According to DFT-PBEsol, a neutral nitrogen-on-carbon antisite defect in orthorhombic Nb2CN [Imm2, #44] (cell size N_atoms = 32) has a density of electronic states g(E) within roughly 0.4 eV on either side of the Fermi level of 0.465 states/eV per atom. According to rev-vdW-DF2, orthorhombic germanium(II) sulfide [Pnma, #62] has a calculated electronic band gap of 1.1 eV. Experiment gives it a band gap of 1.6 eV. At the DFT-PBE level, a neutral Sn vacancy in SnGe [F-43m] (32-atom cell, Sn-rich) shows a formation energy of 2.6 eV. According to DFT-r2SCAN, rock-salt silver monochloride (001) [Fm-3m, #225] (5.4 Å thick) has a calculated electronic band gap of 1.9 eV. As measured, bulk AgCl (Fm-3m) has a band gap of 3.0 eV. According to DFT-PBEsol, Mg2Cd3Zn3O8 [P3m1] has a calculated maximum bandgap in the neighbourhood of the Fermi energy of 0.285 eV and a calculated energy separation between the highest filled and lowest empty states of 0.285 eV. At the EAM (force field) level, rhombohedral NiFe (10-10) [R-3m, #166] (4.4 Å thick) shows a surface energy per unit area of 1.8 J/m^2. At the DFT-PBEsol level, a lithium atom occupying a zinc lattice site (4-fold site) in rhombohedral NaZn4As3 [R-3m, #166] (Li doping level: 25%) shows an a-axis lattice constant of 4.069 angstrom, an average nearest-neighbor distance at the 4-coordinate dopant site of 2.535 angstrom and a ΔV_atom/V_atom of -2.509 %. At the revPBE level, a neutral tantalum-on-niobium antisite defect in tetragonal TaNb2Ru9 [P4/mmm, #123] (cell size N_atoms = 24) shows a density of electronic states g(E) within roughly 0.4 eV on either side of the Fermi level of 1.137 states/eV per atom. At the DFT-PBE level, monoclinic Hf3ZrNb2C3N3 [Pm, #6] shows a density of electronic states g(E) within roughly 0.4 eV on either side of the Fermi level of 0.253 states/eV per atom and a mixing energy relative to Hf4Nb2C3N3 and Zr4Nb2C3N3 in the Pm structure of 0.761 meV/atom. At the HSE06@PBE level, CuPt-ordered InGaP2 (11-20) (4.0 Å thick) shows an electron affinity χ of 3.4 eV. At the DFT-PBEsol level, trigonal K10Au2As3P [P3m1, #156] (remark: doubtful) shows a harmonic mean of the directional hole effective masses of 2.483 m0. At the DFT-r2SCAN level, a neutral Nb vacancy in Nb2AlC MAX phase [P63/mmc] (32-atom cell) shows a density of electronic states g(E) within roughly 0.4 eV on either side of the Fermi level of 0.367 states/eV per atom.